Computed values

1. ZnCdO2 (P3m1), -0.75% uniaxial strain parallel to [0001]: PBEsol V/N 13.9 Å³/atom
2. SnMg2SiN4 (Ama2): LDA V/N 12.0 Å³/atom
3. FeNi (C2/m), -0.8% uniaxial strain parallel to [001]: PBE V/N 11.3 Å³/atom; vs expt.: unstrained FeNi (P4/mmm): volume 11.49 Å³/atom (diffraction)
4. MoWN2 (Imm2), -1.2% uniaxial strain parallel to [010]: MACE-MPA-0 (machine-learned potential) V/N 9.8 Å³/atom